Task: estimate the r2SCAN result for the (100) surface of InAl2Sb3 (I-4m2) (4.4 Å film).
Answer: computed energy gap 1.50 eV

Task: estimate the HSE06 result for monoclinic TiSn2O6 (C2).
Answer: computed energy gap 4.54 eV

Task: estimate the PBE+U result for rhombohedral CoAlO3(11-20) surface (R-3) (9.6 Å thick film).
Answer: computed energy gap 0.69 eV

Task: estimate the PBEsol result for orthorhombic Ta2Nb2SiN2 (F222).
Answer: computed energy gap 0.00 eV

Task: estimate the PBE result for orthorhombic Hf8C5N (C222).
Answer: computed energy gap 0.00 eV

Q: What does mBJ give for monoclinic Sr2MgB2O6 (C2/m)?
A: The computed energy gap is 6.48 eV.
When it is measured, the optical gap is 7.21 eV (single crystal, UV cut-off edge in transmission).

Task: estimate the PBE result for monoclinic CoPdSi2(001) surface (P21) (14.0 Å thick film).
Answer: computed energy gap 0.00 eV

Q: What does r2SCAN give for TaNbWP3 (Amm2)?
A: The computed energy gap is 0.00 eV.

Task: estimate the HSE06 result for a sheet of BP (P63/mmc) (3 layers).
Answer: computed energy gap 0.54 eV
Experimentally, bulk BP (zinc blende, F-43m) has a band gap of 2.0 eV.

Task: estimate the revPBE result for cubic tin monophosphide(001) surface (5.6 Å thick film).
Answer: computed energy gap 0.00 eV

Task: estimate the HSE06@PBE result for rhombohedral Pb2SSe(11-20) surface (R-3m) (8.5 Å thick film).
Answer: computed energy gap 1.73 eV
In the lab, bulk PbS0.5Se0.5 (alloy, Fm-3m) shows a band gap of 0.33 eV (300 K).

Task: estimate the RPBE result for Nb2C (Pnma).
Answer: computed energy gap 0.00 eV
Experiment gives NbC0.5 (alloy, orthorhombic) a band gap of 0 eV (a metal, no gap).